How well do first-principles methods describe P2Se5 (P21/c)?

Volume: calculated: DFT (LDA) 23.33 Å³/atom; vdW-DF3-opt2 25.34 Å³/atom; OFR2 26.42 Å³/atom; PBE0 32.9 Å³/atom; r2SCAN+D3 26.81 Å³/atom; r2SCAN0 29.65 Å³/atom; MS2 29.35 Å³/atom; LAK 30.07 Å³/atom; DFT-HSE06 32.94 Å³/atom; DFT-r2SCAN 29.1 Å³/atom; vdW-DF-cx 24.83 Å³/atom; DFT-PBE 32.64 Å³/atom; SCAN 28.36 Å³/atom; DFT-PBEsol 25.05 Å³/atom | expt.: 26.97 Å³/atom (295 K, diffraction)